Compound & Symmetry & Case & Functional & Result & measured \\
\hline
AlInN2 & R-3m & - & DFT (PBEsol) & volume 11 Å³/atom & - \\
CdS & P6$_3$mc & using the CdSe cell parameters & MACE-MPA-0 (machine-learned potential) & elastic constant C44 15.52 GPa; Poisson's ratio (Hill average) 0.225; longitudinal speed of sound in a polycrystal 3.456 km/s; transverse speed of sound in a polycrystal 2.059 km/s; elastic Debye temperature 217.6 K & unstrained CdS (P63mc): longitudinal speed of sound = 4.47 km/s; unstrained CdS (hexagonal, P63mc): C44 = 14.9 GPa (single crystal, constant electric field), Poisson's ratio = 0.38 (polycrystal, 293 K), Debye temperature = 215 K; unstrained CdS (hexagonal, class 6mm, P63mc): transverse speed of sound = 1800 m/s (piezoelectrically stiffened shear mode v4D) \\
InAl$_2$GaSe$_6$ & - & 2D slab, both in-plane lattice constants changed by +3.6% & optB88-vdW & mean electron mass 0.21 m_e & - \\
SnGe$_2$Te$_3$ & P3m1 & - & DFT (PBEsol) & volume 28 Å³/atom & - \\
Pb$_2$Si$_4$CGe$_5$ & P3m1 & - & DFT (PBE) & density of states within about 0.4 eV of the Fermi level 0.334 states/eV per atom & - \\
NiFe & Pm-3m & - & SevenNet-l3i5 (machine-learned potential) & energy of formation -0.1 eV/atom & - \\
anatase-type SnO$_2$ & I4$_1$/amd & - & HSE03 & theoretical smallest direct gap 3.715 eV & SnO2 (rutile, P42/mnm): band gap = 3.5 eV \\
zinc-blende ZnS & F-43m & ε_[111] = -2%, uniaxial & DFT (LDA) & volume 18 Å³/atom & unstrained ZnS (F-43m): volume = 20.51 Å³/atom (diffraction) \\
Cs$_2$TlInF$_6$ & Fm-3m & - & DFT (PBEsol) & volume 21 Å³/atom & - \\
Zr$_2$Zn & I4/mmm & - & DFT (LDA) & theoretical band gap 0.0 eV & - \\
ordered Si$_{0.5}$Ge$_{0.5}$O$_2$ & P1 & P = 4 GPa & DFT (PBEsol) & mean electron mass 0.54 m_e & - \\
ordered ZnSe$_{0.5}$Te$_{0.5}$ & P-4m2 & - & Stillinger-Weber (force field) & bulk modulus 75 GPa & - \\